Simulation summary

RbPO3 (P21/c) | HSE06 hybrid DFT | volume: 17 Å³ per atom [experimental value: volume = 16.50 Å³/atom (diffraction)]
CsVCl₆ (C2/m, monoclinic) | MACE-MPA-0 (machine-learned potential) (remark: doubtful: it relaxed to a cell whose proportions differ from the given one's by over 8%) | volume: 34 Å³ per atom
RbF₂ (I4/mmm, tetragonal) | DFT (PBEsol) | volume: 18 Å³ per atom
Mg2CdZn2Se5 (I-4m2) | r2SCAN meta-GGA | volume: 25 Å³ per atom
Ni₅Ag₃ (Cmmm, orthorhombic) | DFT-LDA | volume: 12 Å³ per atom
HoSI (Pmmn, orthorhombic) | r2SCAN+D3(BJ) | volume: 34 Å³ per atom
ZrPd₅In₄ (P4/mmm, tetragonal) | PET-OMat-S (machine-learned potential) | volume: 18 Å³ per atom
MgAu₂F₈ (C2/m, monoclinic) | PET-MAD-S 1.6+D3(BJ) (machine-learned potential) | volume: 13 Å³ per atom [experimental value: MgAu2F8 (P21/c): volume = 14.02 Å³/atom (diffraction)]
Ir₁₀CoAu (C2/m, monoclinic) | r2SCAN meta-GGA | volume: 14 Å³ per atom
Ca₄BiSb₃Se₈F₄ (I4mm, tetragonal) | rev-vdW-DF2 | volume: 23 Å³ per atom
Ta₄Al₅ (I4/mmm, tetragonal) | SevenNet-l3i5 (machine-learned potential) | volume: 17 Å³ per atom
SnGe (P63mc) | r2SCAN meta-GGA | volume: 29 Å³ per atom
Hf3N4 (C2/m) | r2SCAN+rVV10 | volume: 13 Å³ per atom [experimental value: Hf3N4 (I-43d): volume = 10.75 Å³/atom (diffraction)]
In₂Al₂GaP₃S₃ (Pmm2, orthorhombic) | PET-MAD-S 1.6 (machine-learned potential) | volume: 23 Å³ per atom
Cs2ThIBr5 (I4mm) | BEEF-vdW | volume: 46 Å³ per atom
Ir₈Pt (I4/mmm, tetragonal) | r2SCAN meta-GGA | volume: 14 Å³ per atom